{"compound": "rock-salt calcium selenide", "system": "[001]–[110] shear strain: +1.12%", "method": "B3PW91", "theoretical Eg [eV]": 3.38, "measured": "unstrained CaSe (NaCl type, Fm-3m): band gap = 3.85 eV (single crystal, 2 K, indirect, X conduction band to Gamma valence band)"}
{"compound": "aluminium sulfide", "space_group": "Cc", "method": "GW (G0W0@PBE)", "theoretical Eg [eV]": 4.31, "measured": "Al2S3 (α, P61): band gap = 4.1 eV (300 K)"}
{"compound": "YGaN2", "space_group": "Cm", "system": "on the lattice of InGaN2", "method": "LDA", "theoretical Eg [eV]": 1.95}
{"compound": "cobalt chromite", "space_group": "F-43m", "system": "fixed CoGa2O4 cell", "method": "GGA-PBE", "theoretical Eg [eV]": 0.25, "measured": "unstrained CoCr2O4 (Fd-3m): band gap = 2.5 eV (single crystal, 10 K, optical conductivity onset from reflectivity)"}
{"compound": "CdZn5SeTe5", "space_group": "P3m1", "method": "GGA-PBE", "theoretical Eg [eV]": 0.65}
{"compound": "strontium monosilicide", "space_group": "Pnma", "method": "optB86b-vdW", "theoretical Eg [eV]": 0.00}
{"compound": "MgSnO3", "space_group": "R3c", "system": "-3% uniaxial strain along [0001]", "method": "GW (G0W0@PBE)", "theoretical Eg [eV]": 4.18, "measured": "MgSnO3 (phase not stated): optical gap = 3.38 eV (film, direct allowed, spray-deposited from 1:1 Mg:Sn solution, annealed at 500 C, Tauc plot)"}
{"compound": "ordered ZrS1.5Se0.5", "space_group": "P-6m2", "method": "r2SCAN+rVV10", "remark": "doubtful: so small a gap may close between the k-points", "theoretical Eg [eV]": 0.07}